DFT results

PBE+D4 predicts that H4NF [P63mc] has an orientationally averaged electronic relative permittivity εr,∞ of 1.783, an isotropically averaged refractive index n(λ → ∞) of 1.335 and a birefringence (ne − no) of 0.001. In the lab, it shows a refractive index of 1.315 (solid, at 589 nm, hexagonal).
LDA predicts that zinc-blende MgSe [F-43m, no. 216] has an orientationally averaged electronic relative permittivity εr,∞ of 4.817, an isotropically averaged refractive index n(λ → ∞) of 2.195 and a birefringence (ne − no) of 0.000. When MgSe (rock salt, Fm-3m) is measured, the refractive index is 2.44 (at 589 nm). When MgSe (rock-salt, Fm-3m) is measured, the electronic permittivity is 5.95.
GGA-PBEsol gives Cu2CN2 [I4/mmm] (remark: doubtful) an orientationally averaged electronic relative permittivity εr,∞ of 6.703 and an isotropically averaged refractive index n(λ → ∞) of 2.589.
GGA-PBEsol predicts that Cd3 S4 Zn1 [P-43m, no. 215] ((001) biaxial strain, ε∥ = +1%, ε⊥ = 0) (remark: doubtful) has an orientationally averaged electronic relative permittivity εr,∞ of 6.396.
RPBE gives Li2Be2GeS [P4mm] (remark: doubtful) an orientationally averaged electronic relative permittivity εr,∞ of 9.344.
GGA-PBE gives Hf1 Se2 [P21/c, no. 14] (+1% (100) biaxial strain) (remark: doubtful) an orientationally averaged electronic relative permittivity εr,∞ of 13.26 and an isotropically averaged refractive index n(λ → ∞) of 3.642. In experiments on unstrained Hf1 Se2 (CdI2 type, P-3m1), the electronic permittivity is 8.05 (in the basal plane, 298 K, infrared reflectance). In experiments on unstrained Hf1 Se2 (P-3m1), the refractive index is 2.84 (at 589 nm, only one index listed).
GGA-PBEsol predicts that TiSiC2 [P3m1] (-1% uniaxial strain along [0001]) (remark: doubtful) has an orientationally averaged electronic relative permittivity εr,∞ of 13.89.
LDA gives O1-NiO2 [P-3m1] (+1.5% biaxial strain in the (0001) plane) (remark: doubtful) an orientationally averaged electronic relative permittivity εr,∞ of 14.69.
PBE+D2 gives I1 Li1 O3 [P63, no. 173] (+2% (0001) biaxial strain) an orientationally averaged electronic relative permittivity εr,∞ of 3.451, an isotropically averaged refractive index n(λ → ∞) of 1.858 and a birefringence (ne − no) of -0.152. Measurements on unstrained I1 Li1 O3 (P63) find an electronic permittivity of 3.06 (along c, measured optical dielectric tensor) and a refractive index of 1.86 (single crystal). Measurements on unstrained I1 Li1 O3 (α, P63) find a size of the birefringence of 0.1406 (single crystal, at 1060 nm).
GGA-PBEsol gives Mg1 O4 Zn3 [P3m1, no. 156] (remark: doubtful) an orientationally averaged electronic relative permittivity εr,∞ of 4.488.
PW91 predicts that ZnHF [F-43m] has an orientationally averaged electronic relative permittivity εr,∞ of 5.078, an isotropically averaged refractive index n(λ → ∞) of 2.253 and a birefringence (ne − no) of 0.000.
r²SCAN gives In1 N3 Sc1 Y1 [P3m1, no. 156] (-3% (0001) biaxial strain) an orientationally averaged electronic relative permittivity εr,∞ of 8.217.
GGA-PBE predicts that As2 Cd1 Si1 [I-42d, no. 122] (cell parameters taken from ZnSiAs2) (remark: doubtful) has an orientationally averaged electronic relative permittivity εr,∞ of 12.71 and an isotropically averaged refractive index n(λ → ∞) of 3.565. Measurements on unstrained As2 Cd1 Si1 (I-42d) find an electronic permittivity of 11.6 (in the basal plane).
LDA predicts that Mg1 Pb1 S1 Se1 [R3m, no. 160] has an orientationally averaged electronic relative permittivity εr,∞ of 7.195, an isotropically averaged refractive index n(λ → ∞) of 2.682 and a birefringence (ne − no) of -0.002.
GGA-PBE gives H4 Li3 Na1 [Pmmm, no. 47] an orientationally averaged electronic relative permittivity εr,∞ of 3.826 and an isotropically averaged refractive index n(λ → ∞) of 1.956.
GGA-PBEsol gives Co1 Si1 V1 [F-43m, no. 216] (+2% (001) biaxial strain) (remark: doubtful) an orientationally averaged electronic relative permittivity εr,∞ of 28.31 and an isotropically averaged refractive index n(λ → ∞) of 5.321.
LDA gives elpasolite Cs2NaLaCl6 [Fm-3m, no. 225] an orientationally averaged electronic relative permittivity εr,∞ of 2.834, an isotropically averaged refractive index n(λ → ∞) of 1.683 and a birefringence (ne − no) of 0.000.
GGA-PBEsol predicts that tetragonal PbTiO3 [P4mm] (-0.75% uniaxial strain along [001]) has an orientationally averaged electronic relative permittivity εr,∞ of 6.251, an isotropically averaged refractive index n(λ → ∞) of 2.500 and a birefringence (ne − no) of -0.066. When unstrained PbTiO3 (P4mm) is measured, the electronic permittivity is 7 (300 K). When unstrained PbTiO3 (tetragonal, P4mm) is measured, the refractive index is 2.75 (at 589 nm).
GGA-PBEsol gives AlIn3P4 [P-43m] (remark: doubtful) an orientationally averaged electronic relative permittivity εr,∞ of 10.32 and an isotropically averaged refractive index n(λ → ∞) of 3.212.
GGA-PBE predicts that BaF2 [Fm-3m] (on the lattice of SrF2) has an orientationally averaged electronic relative permittivity εr,∞ of 2.576, an isotropically averaged refractive index n(λ → ∞) of 1.605 and a birefringence (ne − no) of 0.000. Experimentally, unstrained BaF2 (CaF2 structure, Fm-3m) has a refractive index of 1.474 (at 589 nm). Experimentally, unstrained BaF2 (fluorite, Fm-3m) has an electronic permittivity of 2.15 (298 K).
GGA-PBE gives Ba2 I2 O1 [Cmmm, no. 65] an orientationally averaged electronic relative permittivity εr,∞ of 4.190.
LDA gives wurtzite GaN [P63mc] (on the lattice of AlN) an orientationally averaged electronic relative permittivity εr,∞ of 5.412, an isotropically averaged refractive index n(λ → ∞) of 2.326 and a birefringence (ne − no) of 0.019. Measurements on unstrained GaN (P63mc) find an electronic permittivity of 5.35. Measurements on unstrained GaN (hexagonal, P63mc) find a refractive index of 2.4.
GGA-PBE predicts that Cd1 Ga1 In1 O4 [R3m, no. 160] (remark: doubtful) has an orientationally averaged electronic relative permittivity εr,∞ of 5.532 and an isotropically averaged refractive index n(λ → ∞) of 2.352.
GGA-PBE predicts that orthorhombic perovskite BaTiO3 has an orientationally averaged electronic relative permittivity εr,∞ of 5.926 and an isotropically averaged refractive index n(λ → ∞) of 2.434. As measured, BaTiO3 (Amm2) has a refractive index of 2.395 (orthorhombic, at 589 nm, least principal value). As measured, BaTiO3 (P4mm) has an electronic permittivity of 5.76 (approximate, square of visible refractive index 2.4).
GGA-PBE predicts that Te1 Zn1 (-1% (001) biaxial strain) (remark: doubtful) has an orientationally averaged electronic relative permittivity εr,∞ of 9.069. As measured, unstrained Te1 Zn1 (F-43m) has an electronic permittivity of 7.3 (optical dielectric constant).
LDA predicts that Br6 Cs2 Pt1 [Fm-3m, no. 225] has an orientationally averaged electronic relative permittivity εr,∞ of 3.620, an isotropically averaged refractive index n(λ → ∞) of 1.903 and a birefringence (ne − no) of 0.000. In the lab, it shows a refractive index of 1.972 (powder, at 589 nm, grain immersion in white light).
GGA-PBEsol predicts that TiPdSn [F-43m] (on the lattice of HfPdSn) (remark: doubtful) has an orientationally averaged electronic relative permittivity εr,∞ of 25.01 and an isotropically averaged refractive index n(λ → ∞) of 5.001.
GGA-PBE predicts that Cd1 Mg1 S1 Te1 [R3m, no. 160] (-1% (11-20) biaxial strain) (remark: doubtful) has an orientationally averaged electronic relative permittivity εr,∞ of 6.290 and an isotropically averaged refractive index n(λ → ∞) of 2.508.
r²SCAN predicts that Al1 Ga2 N6 Sc3 [Cm, no. 8] (+1.6% (100) biaxial strain) has an orientationally averaged electronic relative permittivity εr,∞ of 5.901 and an isotropically averaged refractive index n(λ → ∞) of 2.429.
GGA-PBEsol gives Br3 Cl1 Rb4 [Im-3m, no. 229] (cell parameters taken from Cs4Br3Cl) an orientationally averaged electronic relative permittivity εr,∞ of 2.749, an isotropically averaged refractive index n(λ → ∞) of 1.658 and a birefringence (ne − no) of 0.000.
GGA-PBEsol predicts that Br1 F6 Li1 [R-3, no. 148] has an orientationally averaged electronic relative permittivity εr,∞ of 2.250, an isotropically averaged refractive index n(λ → ∞) of 1.500 and a birefringence (ne − no) of 0.083.
r²SCAN predicts that Al1 As2 Ga1 [Pmc21, no. 26] has an orientationally averaged electronic relative permittivity εr,∞ of 9.502 and an isotropically averaged refractive index n(λ → ∞) of 3.083.